compound & symmetry & measured & theory & slope of ω(P) for the highest-energy phonon [cm-1/GPa] & Grüneisen parameter γi of the highest-wavenumber mode & lowest mode Grüneisen constant from 50 cm-1 upwards & B0 [GPa] \\
\hline
tetragonal Ba2YTaO6 & - & Ba2YTaO6 (Fm-3m): bulk modulus = 157 GPa (powder, synchrotron X-ray diffraction in a diamond anvil cell) & r2SCAN meta-GGA & 6.2 & 1.10 & 0.4 & 146 \\
Tl3TaS4 & No. 217 & - & r2SCAN+rVV10 & 1.4 & 0.09 & 0.09 & 28 \\